Computed values

| Crystal | Symmetry | Case | Theory | Remark | Result | measured |
|---|---|---|---|---|---|---|
| F2 O2 W1 | Pmc21, No. 26 | ε_biax = +2% in the (100) plane | DFT-LDA | - | V/N 18.8 Å^3/atom | - |
| H2 Na2 O1 Se1 | Pm, No. 6 | external pressure of 12 GPa | DFT-LDA | - | longest H–X distance (X = first-shell neighbor) 1.504 Å; relative change in volume ΔV/V_0 -23.66 % | - |
| Cu2 Ga1 O4 Sc1 | P-3m1, No. 164 | - | DFT (PBEsol) | - | second-order elastic constant C44 22.89 GPa; Hill-averaged Poisson ratio 0.353; longitudinal sound velocity v_l (polycrystalline) 6.401 km/s; polycrystalline transverse sound velocity 3.053 km/s; Debye temperature from elastic wave velocities 449.1 K | - |
| La1 Pb3 Rh1 | I4mm, No. 107 | - | DFT (PBEsol) | - | ρ_calc 10.66 g/cm³; mean nearest-neighbor separation 2.793 Å; cell parameter a 4.914 Å; cell length c 11.14 Å; d_avg (Pb site to first-shell neighbours) 2.875 Å | - |
| Ge4 Si1 Ti3 | P3m1, No. 156 | in the unit cell of Sn3SiGe4 | DFT (PBE) | - | density of states N(E) averaged over approximately E_F ± 0.2 eV 0.516 states/eV per atom; spin polarization near the Fermi level 21.59 % | - |
| ε-Ag3Sn | Pmmn | - | DFT (PBE) | - | cell parameter a 4.889 Å; cell parameter along the b axis 6.090 Å; cell length c 5.219 Å; ρ_calc 9.454 g/cm³; mean nearest-neighbor separation 2.980 Å; shortest Ag nearest-neighbour distance 2.973 Å | a = 4.78, b = 5.968, c = 5.184 Å (diffraction, on the paper's own axes), density = 9.93 g/cm³ (Cu3Ti type (oP8)) |
| alpha-quartz SiO2 | - | - | DFT (PBEsol) | - | V/N 12.1 Å^3/atom | volume = 12.55 Å³/atom (diffraction) |
| C2 V1 | P6/mmm, No. 191 | in the unit cell of VB2 | MACE-MPA-0 (machine-learned potential) | - | lowest optical-branch frequency at the BZ center (negative for an imaginary mode) -409.6 1/cm | - |
| Ba2 O6 Sn1 Ti1 | P4mm, No. 99 | +3% shear, axes [001] and [100] | r2SCAN meta-GGA | - | strain energy per atom 4.095 meV/atom; shear stress τ 3.221 GPa | - |
| O5 Sb1 Ta1 | Cmcm, No. 63 | - | DFT (PBE) | - | V/N 18.8 Å^3/atom | - |
| La1 Ru1 Si1 | P4/nmm, No. 129 | -4.5% biaxial (001) strain at constant perpendicular cell length | SevenNet-0 (machine-learned potential) | - | strain energy per atom 54.14 meV/atom; half-trace of the in-plane stress tensor (compression negative) -9.736 GPa | - |
| TiVO3 | R-3 | -1% biaxial strain in the (11-20) plane | PET-OMat-S (machine-learned potential) | - | V/N 10.9 Å^3/atom | - |
| Au1 I1 Te2 | Pmma, No. 51 | +0.5% strain applied along the [001] axis | r2SCAN meta-GGA | - | V/N 32.0 Å^3/atom | unstrained Au1 I1 Te2 (Pmma): volume = 30.24 Å³/atom (diffraction) |
| As1 Eu1 P9 | Cmc21, No. 36 | - | PBE+U | - | V/N 22.4 Å^3/atom | - |
| FeB-type TiSi | Pnma | -3.6% uniaxial strain along [100] | DFT-LDA | - | density of states N(E) averaged over approximately E_F ± 0.2 eV 0.295 states/eV per atom; strain energy per atom 11.42 meV/atom; uniaxial tensile stress (negative in compression) -6.929 GPa | - |
| InGaS2 | R3m | on the lattice of InGaSe2 | revPBE | - | theoretical minimum direct band gap 0.576 eV | - |
| beta-NaHSO4 | - | +3.6% shear, axes [100] and [010] | DFT (PBE) | - | strain energy per atom 0.886 meV/atom; shear stress τ 0.618 GPa | - |
| Pb5STe4 | R3m | - | MACE-MPA-0 (machine-learned potential) | without LO-TO splitting | highest-frequency Γ mode without LO–TO splitting 173 1/cm | - |
| Pd | Fm-3m, No. 225 | - | DFT (PBEsol) | - | density of states N(E) averaged over approximately E_F ± 0.2 eV 2.133 states/eV per atom; mean Fermi velocity ⟨v_F⟩ 2.985 10⁵ m/s; polycrystalline shear modulus in the Voigt-Reuss-Hill approximation 53.30 GPa; VRH-averaged elastic modulus E 147.2 GPa; second-order elastic constant C11 246.8 GPa; second-order elastic constant C12 186.2 GPa | shear modulus = 44.1 GPa (polycrystal, 293 K), Young's modulus = 117 GPa (cold worked), C11 = 227 GPa (single crystal), C12 = 176.1 GPa (0 K, adiabatic) |
| C2 Mg2 Ni4 Rh1 Ru1 | I4/mmm, No. 139 | - | PET-OMat-S (machine-learned potential) | - | second-order elastic constant C44 75.20 GPa | - |
| hcp Y | P63/mmc, No. 194 | ε_biax = +1.2% in the (0001) plane | r2SCAN meta-GGA | - | lowest optical-branch frequency at the BZ center (negative for an imaginary mode) 88.70 1/cm | - |
| Mo1 Nb1 S8 Ti2 | P-6m2, No. 187 | - | PBE+D3(BJ) | - | V/N 18.1 Å^3/atom | - |
| Al2 Cu1 Ni1 | P4/mmm, No. 123 | ε_biax = -1.5% in the (110) plane | DFT (PBE) | without LO-TO splitting | highest-frequency Γ mode without LO–TO splitting 354 1/cm | - |
| Ga2AlPAs2 | P3m1 | - | DFT (PBE) | - | E_f -0.42 eV per atom | - |